DFT results

- InGaSSe, 2D slab, 2L, θ = 180°, Se atop Ga: PBEsol+D3 calculated band gap 1.22 eV
- ferroelectric lithium metatantalate: HSE06@PBE calculated band gap 5.65 eV; vs expt.: band gap 4.7 eV
- Na2MgGeO4 (space group C2/m, #12): HSE06@PBE calculated band gap 4.50 eV
- MoSe2, sheet, two layers, turned 180°, Se over a hollow: HSE calculated band gap 1.74 eV
- WSSe (space group P-6m2, #187): PBE+D3(BJ) calculated band gap 0.85 eV; vs expt.: WSSe (P3m1): optical gap 1.9 eV (film, 1 layer, 0 K, photoluminescence)
- GeSi3 (space group P3m1): WC calculated band gap 0.36 eV
- SnSe2 (stannic selenide), 2D slab, parallel bilayer, Se-on-Sn stacking: HSE06@PBE calculated band gap 1.20 eV
- InSbSeTe2, sheet, two layers, turned 180°, Te over Se: HSE06@PBE calculated band gap 0.69 eV
- Ga2AlBN2As2 (space group Pm, #6), (1,1) superlattice: HSE calculated band gap 0.00 eV
- CdHgZn2Se2Te2 (space group Pmm2, #25), (2,2) superlattice: PBE0 calculated band gap 1.71 eV
- intermetallic Ti5Nb (space group Cm, #8): MS2 calculated band gap 0.00 eV
- BaSrZrSnO6 (space group Pmmm), 1 + 1 superlattice: PBE0@PBE calculated band gap 5.68 eV
- Al3Ga3Sb2As4 (space group Pc, #7), (2,2) superlattice: PBE0 (remark: doubtful: differences from other cells or methods may come from unequal k-meshes, smearings or other settings) calculated band gap 1.43 eV
- In2SbAs (space group P3m1, #156), (1,1) superlattice: r²SCAN calculated band gap 0.00 eV; vs expt.: InAs0.50Sb0.50 (alloy, zinc blende, F-43m): band gap 0.11 eV (film, 5 K, magneto-infrared transmission)
- SnSiGe (space group Pmma, #51), (1,1) superlattice: RPBE calculated band gap 0.00 eV
- Pb2Sn2S2TeSe (space group Pmm2, #25), (2,2) superlattice: rev-vdW-DF2 calculated band gap 0.00 eV